DFT results

Compound & Symmetry & Case & Functional & Result & lab value \\
\hline
Ti2Fe4Al3 & R-3m & - & PBEsol & volume 13 Å³ per atom & - \\
FeInSn & Fddd, orthorhombic & - & r²SCAN & volume 20 Å³ per atom & - \\
Co$_{2}$O$_{5}$Zn & C2/m, monoclinic & - & r²SCAN & volume 10 Å³ per atom & - \\
CCaO$_{5}$Te & Pbca, orthorhombic & - & diffusion Monte Carlo on cohesion (with LDA's fixed nodes) & cohesive energy by diffusion Monte Carlo 5.06 eV per atom & - \\
Fe$_{2}$W & I4/mmm, tetragonal & (103) facet & r²SCAN & work function 4.8 eV & - \\
Al$_{2}$O$_{4}$Sr & C2, monoclinic & - & HSE06 & computed least direct gap 6.04 eV & Al2O4Sr (P21): optical gap = 6.5 eV (onset of fundamental absorption in VUV spectra) \\
LiSc4O5 & I4/m & (110) surface & r²SCAN & surface energy 1.4 J/m² & - \\
beta-AuTi$_{3}$ & - & - & r²SCAN & computed band gap 0.0 eV & band gap = 0 eV (A15, a metal, no gap) \\
beta-As$_{4}$S$_{4}$ & C2/c, monoclinic & - & HSE06+D3 & computed band gap 2.1 eV & As4S4 (realgar, P21/c): band gap = 2.5 eV \\
HgLi$_{2}$Se$_{4}$Sn & I$\bar{4}$2m, tetragonal & - & r2SCAN+rVV10 & energy of formation -0.8 eV per atom & - \\
K4ZrTe4 & P42/nmc & - & r2SCAN+rVV10 & bulk modulus 16 GPa & - \\
AlSb & F-43m & - & r2SCAN+rVV10 & energy to give off solid Sb 0.48 eV per Sb atom & - \\
cubic Mn$_{7}$NaO$_{12}$ & - & - & r²SCAN & density 5.13 g/cm³; energy above competing phases 8 meV/atom; cohesive energy 4.96 eV/atom; states at Fermi level 0.20 per eV per atom & - \\
Ag2HgSnSe2S2 & C2 & - & G0W0 from r2SCAN (with r2SCAN's spin-orbit coupling added) & computed least direct gap by G0W0 with spin-orbit coupling 0.64 eV; computed excess of the least direct gap over the band gap by G0W0 with spin-orbit coupling 0.00 eV & - \\
As$_{2}$LuNi$_{4}$ & P4$_{2}$/mnm, tetragonal & (301) facet, NSP calculation & r²SCAN & work function 4.2 eV & - \\
NiRh & P4/mmm & double counting: fixed, kelvin: 600 & r2SCAN+DMFT at 600 K with a fixed double counting, paramagnetic & paramagnet's gap by DMFT 0.0 eV; mass enhancement by DMFT 1.40 & - \\